Compound; Space group; System; Method; Remark; Result; expt.
CaCdSn2O6; No. 146; -; MACE-MPA-0+D3(BJ) (machine-learned potential); -; "isotropic aggregate VS 2.927 km/s; Debye temperature from elastic constants 411.2 K"; -
MnFe3Ni4; No. 139; -; PBEsol; -; "density of states within about 0.4 eV of the Fermi energy 1.014 states/eV per atom; spin polarization ratio near the Fermi energy -18.19 %; largest atomic spin magnetic moment 2.745 μ_B"; -
Ru; -; substitutional cobalt impurity (Co_Ru), 6.25% Co doping; PBE; -; density of states within about 0.4 eV of the Fermi energy 0.926 states/eV per atom; -
MnSiSb2; No. 156; -; PBEsol; -; "a 4.027 angstrom; lattice constant c 7.533 angstrom; ρ 5.125 g/cm^3; mean distance to the closest neighbouring atom 2.593 angstrom; separation of the closest pair of atoms 2.587 angstrom"; -
SiGeO4; P63mc; -; rSCAN; doubtful: it includes the strain energy of another functional's geometry; ΔH_mix relative to SiO2 (P63/mmc) and GeO2 (P63/mmc) 6.330 meV/atom; -
Zr2Ag; -; (001)-oriented film, thickness ≈ 12 Å, Hf substituted for the outermost Zr; PBEsol; -; calculated band gap 0.00 eV; -
In2PAs; Cm; -; PET-OMAD-S (machine-learned potential); -; average volume per atom 26.8 A^3/atom; -
CrPSe4; No. 12; 2D form, number of layers: 1; LDA; -; electron work function 5.17 eV; -
α-cristobalite GeO2; P41212; -; PBEsol; -; average volume per atom 14.9 A^3/atom; GeO2 (P42/mnm): volume = 9.26 Å³/atom (diffraction)
GeBi2Te4; -; neutral bismuth-on-tellurium antisite (Bi_Te) (6-fold site) in a sheet, +1% in-plane biaxial strain, 28-atom supercell; r2SCAN; -; electron work function 5.08 eV; -
AlH3(11-20) slab; No. 167; 4.5-Å-thick slab; PBE+D3; -; CBM depth below vacuum 3.38 eV; -
NaZnSb; -; (100)-oriented film, thickness ≈ 11 Å, In substituted for the outermost Na; WC; -; electron work function 4.34 eV; -
Ta2WMo2; No. 69; -; PET-OMAD-S (machine-learned potential); -; lowest zone-center optical phonon frequency (negative if imaginary) 65.37 cm⁻¹; -
fluorite-type SrCl2(111) slab; No. 225; 4.0-Å-thick slab; PW91; -; calculated band gap 5.05 eV; bulk SrCl2 (Fm-3m): band gap = 7.5 eV (Cl K and L2)
SnBiSbTe4; C2/m; sheet, 1 layer; LDA; -; CBM depth below vacuum 4.56 eV; -
3R-MoSeS; No. 160; -; PBE+D3(BJ); -; average volume per atom 18.3 A^3/atom; -